According to r²SCAN+D3(BJ), KBe2BO3F2 [No. 155] ((10-10) in-plane biaxial strain of -0.75%) has a calculated smallest direct gap of 7.002 eV. Experiment gives unstrained KBe2BO3F2 (R32) an optical gap of 8.45 eV (UV absorption edge).

At the LDA+U level, PdNiBr6 [No. 148] (remark: not the ground state) shows a calculated band gap of 0.24 eV.

At the r2SCAN meta-GGA level, RuCuAl4 [No. 166] shows a resistivity times mean free path, ρλ (along c) of 22.15 10⁻¹⁶ Ω m².

According to RS-DDH+SOC, LaBiAl2O6 [No. 44] (under uniaxial strain of -3% in the [100] direction) has a calculated smallest direct gap of 4.710 eV.

According to r2SCAN meta-GGA, wurtzite ZnSe [No. 186] ((11-20) in-plane biaxial strain of +2%) has a volume of 23.3 Å³/atom. Measurements on unstrained ZnSe (P63mc) find a volume of 22.39 Å³/atom (diffraction).

At the AFQMC level, BeC2 [No. 136] shows a cohesive energy of 5.470 eV/atom.

According to GGA-PBEsol, HgZnGe2Bi4 [No. 82] has a volume of 32.8 Å³/atom.

At the PET-OMat-S (machine-learned potential) level, NbC [No. 63] shows a volume of 12.5 Å³/atom. In experiments on NbC (Fm-3m), the volume is 11.16 Å³/atom (diffraction).

According to HSEsol, In2BiSbSe4 [No. 10] ((001) in-plane biaxial strain of -1.6%) has a calculated band gap of 0.00 eV.

According to GGA-PBEsol, SrLa2Cu [No. 99] (keeping the SrLa2Ag lattice) has a resistivity times mean free path, ρλ (in the basal plane) of 15.99 10⁻¹⁶ Ω m² and a resistivity times mean free path, ρλ (along c) of 27.64 10⁻¹⁶ Ω m².

At the GGA-PBEsol level, Ag2ScBO4 [No. 82] shows a volume of 11.9 Å³/atom.

According to r²SCAN+rVV10, h-BN has a lattice constant a of 2.502 Å, a lattice constant c of 6.461 Å, a density of 2.352 g/cm³, a mean distance to the nearest neighbour of 1.445 Å, a shortest distance from B to its first shell of neighbours of 1.445 Å and a longest distance from B to its first shell of neighbours of 1.445 Å. Experimentally, BN (P63/mmc) has a = 2.504, c = 6.66 Å (h-BN, 298 K, X-ray structural analysis) and a density of 2.27 g/cm³ (h-BN).